Calculated properties

DFT-HSE06 gives tetragonal LiYO2 a theoretical least direct gap of 6.08 eV.
DFT-HSE06 predicts that SnICl (space group Pnma) has a theoretical least direct gap of 3.17 eV and a theoretical band gap with spin-orbit coupling of 2.95 eV.
As measured, CdCl2 (R-3m) has a band gap of 6.4 eV (single crystal, near-normal-incidence reflectance) and a density of 4.07 g/cm³ (hexagonal). HSE06+D3 predicts that CdCl2 (space group R-3m) has a theoretical least direct gap of 5.12 eV and a density of 4.16 g/cm³.
DFT-HSE06 gives Li2Ba3Cd2S6 (space group R-3m) a theoretical least direct gap of 3.08 eV.